Q: What does HSE06@PBE give for rock-salt AgCl (Fm-3m) (+2% biaxial strain in the (001) plane, other dimensions held)?
A: The calculated band gap is 2.3 eV.
In experiments on unstrained AgCl (rock-salt, Fm-3m), the band gap is 3.2 eV (300 K, indirect).

Task: estimate the PBEsol result for BaSrTiSnO6 (F-43m).
Answer: calculated band gap 3.2 eV

Q: What does HSE06 give for a 2D form of HfTiAs2Br2?
A: The calculated band gap is 2.0 eV.

Q: What does PBE give for MgSnZn2O4 (P3m1, trigonal)?
A: The calculated band gap is 0.3 eV.

Task: estimate the PBE result for Ge7Si3 (R3m) (+4.5% uniaxial strain along [0001], other dimensions held).
Answer: calculated band gap 0.0 eV

Task: estimate the PBE result for SbMnO3 (P63/mmc).
Answer: calculated band gap 0.0 eV

Q: What does HSEsol give for Pb3ZrSn2O9 (Cm) (on the lattice of Pb3ZrTi2O9)?
A: The calculated band gap is 3.6 eV.

Q: What does HSE06@PBE give for Li2GaAlO4 (C2/m, monoclinic) (biaxially strained by +2% in the (001) plane)?
A: The calculated band gap is 6.1 eV.

Q: What does LDA give for AlGa2As3 (Imm2, orthorhombic)?
A: The calculated band gap is 0.9 eV.

Q: What does PBEsol0 give for 2H-tungsten(IV) selenide (at a pressure of 1 GPa)?
A: The calculated band gap is 1.9 eV.
When WSe2 (2H, P63/mmc) at ambient pressure is measured, the band gap is 1.2 eV.

Task: estimate the LDA result for gamma-ZrH (P42/mmc).
Answer: calculated band gap 0.0 eV

Task: estimate the PBE result for K2NaCl3 (P-3m1, trigonal) (biaxially strained by +2.4% in the (0001) plane).
Answer: calculated band gap 4.8 eV

Task: estimate the PBE+D3(BJ) result for NbMoS3Se (P3m1, trigonal) (biaxially strained by +1.2% in the (0001) plane).
Answer: calculated band gap 0.0 eV

Task: estimate the GFN1-xTB (tight binding) result for Si6Ge5Sn (P3m1, trigonal) (ε_[0001] = -2%, uniaxial).
Answer: calculated band gap 0.0 eV

Q: What does PBE give for RbLiF2 (C2/c, monoclinic)?
A: The calculated band gap is 6.5 eV.

Task: estimate the PBE result for InGaAl2N4 (Pm, monoclinic) (biaxially strained by +2.25% in the (010) plane).
Answer: calculated band gap 1.4 eV